Simulation summary

NaMgFeS₃O₁₂ (space group R3c) | r2SCAN+U | mass density: 2.82 g/cc | E_compound − E_competing phases: -8 meV per atom
Cu2ZnSnS4 (space group Pc), (010) surface | HSE06, as a correction to r2SCAN+rVV10 | HSE06-calculated ionization energy (IE): 5.76 eV | HSE06 electron affinity of the most stable surface: 4.39 eV; vs experiment: Cu2ZnSnS4 (I-4): ionisation energy = 5.28 eV (single crystal, XPS)
Pd₃IrLa₂Ge₄ (space group P4mm) | r2SCAN | modulus of rigidity: 38 GPa | modulus of elasticity: 104 GPa
BaLaPd2Sb2 (space group P-3m1) | r2SCAN | specific surface energy of the easiest face in its most favourable termination: 0.65 J m-2 | work function of the most stable termination of the lowest-energy surface: 3.07 eV
AuNiHf (space group Pnma) | r2SCAN | net spin moment: 0.00 μB per atom
calcite-type ZnCO₃ | the study of doping limits (r2SCAN, against HSE06's band edges) | E_C − E_F at the n-type doping limit: 1.74 eV | p-type pinning level E_pin − E_VBM: 0.73 eV
AuBi2 (space group I4/mmm) | r2SCAN+rVV10 | heat of formation: 0.17 eV/atom
Ge₃Si₁₃ (space group P1), (01-1) slab | G₀W₀@r2SCAN, with the vacuum from r2SCAN | ionization energy (G0W0): 5.57 eV | E_vac − E_CBM (G_0W_0): 4.32 eV
NbOCl₂ (space group Immm), spin-paired calculation | r2SCAN | heat of formation: -2.07 eV/atom; vs experiment: NbOCl2 (C2): formation enthalpy = -185.1 kcal/mol (298 K)
columbite Nb₂MgO₆ | r2SCAN, at 300 K with vibrations | r2SCAN volume at 300 K including vibrational effects: 11.47 A^3/atom; vs experiment: volume = 11.31 Å³/atom (diffraction)
Hg₂GeTe₄ (space group I-4), (001) slab | r2SCAN+rVV10 | surface formation energy: 0.33 J m-2
Zr₄C₃N (space group R-3m), (01-18) slab | PBEsol | surface formation energy: 1.72 J m-2
BeCd₄Te₅ (space group I-4), carriers: electrons | a model fitted to full electron-phonon transport (PBEsol, on bands fitted to HSE06's, with spin-orbit coupling) | optimized power factor S²σ for electron doping (directional mean, model calibrated on full matrix elements): 8.5 μW/(cm K²)
Mo4N3 (space group I4/mmm), (100) surface | r2SCAN | work function φ: 3.99 eV
Ti₅HfC₄ (space group C2/m) | r2SCAN | net spin moment: 0.00 μB per atom
Ni₆SiS₂ (space group I-4m2) | r2SCAN | net spin moment: 0.00 μB per atom
Rb2LiAsO4 (space group Cmc21) | derived from the study of a defect (r2SCAN, against HSE06's band edges), and from the study of self-trapping (r2SCAN, with the carrier's self-interaction removed) | energy change on substituting a proton for a hole: -0.90 eV
Cu₄Pd₁₅Fe (space group P4/mmm) | r2SCAN | bulk elastic modulus: 180 GPa
CdIn2SiAs4 (space group I-42m) | r2SCAN+rVV10 | mass density: 5.38 g/cc | E_compound − E_competing phases: 4 meV per atom | cohesion energy: 3.23 eV/atom
cristobalite-type BAsO₄ (space group I-4), (100) slab | r2SCAN+rVV10 | χ (semilocal DFT): 4.89 eV | ionisation potential from a semi-local functional: 10.35 eV
GaRhHf (space group Pnma), (110) slab | r2SCAN | work function φ: 4.12 eV
In3GeO6 (space group Cmc21) | r2SCAN | bulk elastic modulus: 143 GPa
CoHF₃ (space group P2₁/c) | HSE06 | theoretical E_gap: 5.05 eV
AlIn₃As₄ (space group P-43m) | evGW0 from r2SCAN | minimum direct band gap (evGW0): 1.16 eV